Computed values

| formula | space group | case | functional | remark | result | experiment |
|---|---|---|---|---|---|---|
| selenium | Pm-3m, cubic | at 1 GPa | LAK | - | density of states within about 0.2 eV of the Fermi level 0.461 states/eV per atom; mean Fermi velocity 16.48 10⁵ m/s | - |
| Pd2AuNiGe2 | P-6m2 | on the lattice of Pd2CoNiGe2 | PBEsol | - | density of states within about 0.2 eV of the Fermi level 0.394 states/eV per atom | - |
| CuAl2 | I4/mmm, tetragonal | +2% uniaxial strain along [100], other dimensions held | PBE | - | density of states within about 0.2 eV of the Fermi level 0.371 states/eV per atom; uniaxial stress, positive in tension 3.125 GPa | - |
| Hg2PbSSe2 | P-3m1, trigonal | - | r2SCAN | - | density of states within about 0.2 eV of the Fermi level 0.137 states/eV per atom | - |
| Ti3LiO4 | Cmmm, orthorhombic | at 10 GPa | PBE | - | density of states within about 0.2 eV of the Fermi level 0.425 states/eV per atom | - |
| WP2 | C2/m | -2.25% uniaxial strain along [100], other dimensions held | PBEsol | - | density of states within about 0.2 eV of the Fermi level 0.258 states/eV per atom; energy relative to the unstrained cell 11.26 meV/atom; uniaxial stress, positive in tension -11.32 GPa | - |
| Pt6RhIr | P-6m2, hexagonal | -3.6% biaxial strain in the (0001) plane, other dimensions held | PBE | - | density of states within about 0.2 eV of the Fermi level 1.548 states/eV per atom | - |
| Ir2Ni2SiGe3 | Pm | at 12 GPa | PBEsol | doubtful: the k-mesh, or the interpolation on it, may be too coarse | density of states within about 0.2 eV of the Fermi level 0.345 states/eV per atom | - |
| Cu2SeTe | P-6m2 | -1.6% uniaxial strain along [0001] | LDA | - | density of states within about 0.2 eV of the Fermi level 0.538 states/eV per atom; mean Fermi velocity 6.868 10⁵ m/s | - |
| rutile molybdenum dioxide | - | - | PBEsol | doubtful | density of states within about 0.2 eV of the Fermi level 0.437 states/eV per atom; spin polarisation near the Fermi level 40.69 % | - |
| TaTiWMo | Pmmn | - | r2SCAN | - | density of states within about 0.2 eV of the Fermi level 0.962 states/eV per atom | - |
| NiAl5Ta2Ti2 | P4mm, tetragonal | - | LDA | - | density of states within about 0.2 eV of the Fermi level 0.595 states/eV per atom | - |
| Ag8YCs | C2/m, monoclinic | on the lattice of CsYZn8 | r2SCAN | - | density of states within about 0.2 eV of the Fermi level 0.391 states/eV per atom | - |
| Ta5NbN3 | Cm | +2% biaxial strain in the (001) plane, other dimensions held | r2SCAN | - | density of states within about 0.2 eV of the Fermi level 0.347 states/eV per atom; energy relative to the unstrained cell 20.48 meV/atom; mean in-plane stress, positive in tension 12.11 GPa | - |
| ordered W0.4Mo0.6 | C2/m, monoclinic | +0.75% uniaxial strain along [100] | PBEsol | - | density of states within about 0.2 eV of the Fermi level 0.546 states/eV per atom; energy relative to the unstrained cell 1.044 meV/atom; uniaxial stress, positive in tension 2.962 GPa | - |
| NiCoRuSi6 | P3m1, trigonal | +6.75% shear strain between [0001] and [1-100] | PBEsol | - | density of states within about 0.2 eV of the Fermi level 0.358 states/eV per atom; energy relative to the unstrained cell 12.05 meV/atom; shear stress 4.502 GPa | - |
| Zn2CuAg | P4/mmm, tetragonal | +1.5% uniaxial strain along [110] | WC | - | density of states within about 0.2 eV of the Fermi level 0.256 states/eV per atom; mean Fermi velocity 12.20 10⁵ m/s | - |
| PbNbO3 | Pm-3m | - | PBEsol | - | density of states within about 0.2 eV of the Fermi level 0.393 states/eV per atom | - |
| hcp cobalt | P63/mmc, hexagonal | - | PBEsol | - | density of states within about 0.2 eV of the Fermi level 0.887 states/eV per atom; spin polarisation near the Fermi level -64.59 %; largest spin moment on one atom 1.634 μB | ordered moment = 1.71 μB (powder, for Co) |
| fcc tin | - | +2.4% uniaxial strain along [111] | LDA | - | density of states within about 0.2 eV of the Fermi level 0.508 states/eV per atom; mean Fermi velocity 15.57 10⁵ m/s | - |
| yttrium monochloride | - | 2D sheet, -1.2% biaxial strain in its plane | PBEsol+SOC | - | density of states within about 0.2 eV of the Fermi level 1.448 states/eV per atom | - |
| WMo2Al | Ama2 | -1.2% uniaxial strain along [001] | r2SCAN | - | density of states within about 0.2 eV of the Fermi level 0.425 states/eV per atom; energy relative to the unstrained cell 2.280 meV/atom; uniaxial stress, positive in tension -3.954 GPa | - |
| PbSi2 | P3m1, trigonal | - | LAK | - | density of states within about 0.2 eV of the Fermi level 0.036 states/eV per atom | - |
| Al4Ba | I4/mmm, tetragonal | at 4 GPa | revPBE | - | density of states within about 0.2 eV of the Fermi level 0.260 states/eV per atom | - |
| Ti4CN3 | Pm-3m | at 2.5 GPa | PBEsol | - | density of states within about 0.2 eV of the Fermi level 0.360 states/eV per atom | - |
| Ta2Si3C2Ge3 | R3m | - | PBE | - | density of states within about 0.2 eV of the Fermi level 0.508 states/eV per atom | - |
| CdCoFeCr | F-43m, cubic | - | PBEsol | doubtful | density of states within about 0.2 eV of the Fermi level 1.149 states/eV per atom; spin polarisation near the Fermi level 38.11 % | - |
| CoFePb2O6 | Fm-3m, cubic | at 12 GPa | PBE | - | density of states within about 0.2 eV of the Fermi level 0.550 states/eV per atom; spin polarisation near the Fermi level -6.90 %; largest spin moment on one atom 2.435 μB | - |
| NiTe | P63/mmc | on the lattice of PdTe | PBEsol | - | density of states within about 0.2 eV of the Fermi level 0.741 states/eV per atom; mean Fermi velocity 4.338 10⁵ m/s; largest spin moment on one atom 0.000 μB; Drude plasma energy (mean over directions) 5.423 eV; Drude plasma energy (in the basal plane) 4.991 eV; Drude plasma energy (along c) 6.198 eV | - |
| ZnMn | Pm-3m, cubic | - | PBEsol | not the ground state | density of states within about 0.2 eV of the Fermi level 0.528 states/eV per atom; mean Fermi velocity 3.428 10⁵ m/s; spin polarisation near the Fermi level 3.25 %; largest spin moment on one atom 3.074 μB | Mn0.50Zn0.50 (alloy, β1, CsCl type, Pm-3m): ordered moment = 3.4 μB (for Mn, canted, total Mn moment, neutron diffraction) |
| TiSSe | P3m1, trigonal | - | PBE | - | density of states within about 0.2 eV of the Fermi level 0.248 states/eV per atom; mean Fermi velocity 3.665 10⁵ m/s | - |
| Cu6AlSn | Pmm2 | +3% uniaxial strain along [001], other dimensions held | revPBE+D3(BJ) | - | density of states within about 0.2 eV of the Fermi level 0.275 states/eV per atom | - |